Crystal  Space group  System  Method  Calculated min. direct gap [eV]  observed
HfZrCl8  P2  +1% biaxial strain in the (001) plane  PBE0@PBE  6.024  -
rhombohedral GeTe  -  -  HSE06  0.711  -
Al₄As₂PSb  Amm2  lattice fixed to that of Ga₄PAs₂Sb  PBEsol+D3(BJ)  0.611  -
Ge₂Si  P3m1  biaxially strained by +1.5% in the (0001) plane  HSE06@PBE  0.934  -
O₃SnZn  R32  relaxed from the R32 structure  HSE06@PBE  3.066  O3SnZn (R-3): band gap 3.7 eV (powder, optical absorption)
rutile TiO2  P42/mnm  -  HSE06  3.252  smallest direct gap 3.2 eV (rutile)
cubic O₃PbTi  -  Pmmm initial structure  TPSS  1.618  -
CdN₂Si  R3m  biaxially strained by +1% in the (0001) plane  HSE06  0.556  -
HfSSe  -  sheet  optB88-vdW  1.691  -
zinc-blende GaN  F4̄3m  -  HSE06  2.600  band gap 3.28 eV
CuN₂RbTi  P4̄m2  biaxially strained by +1.6% in the (110) plane  HSE06  2.195  -
cubic I₃PbRb  -  -  WC  1.317  -
NNb  I4₁md  -  PBE  0.652  -
HfO₆Sr₂Zr  P4/m  -  r²SCAN  4.209  -
LaO₆Y₃  R3  biaxially strained by -1.2% in the (0001) plane  HSE06@PBE  6.482  -
LaO₇ScSi₂  C2  -  PBE  4.792  -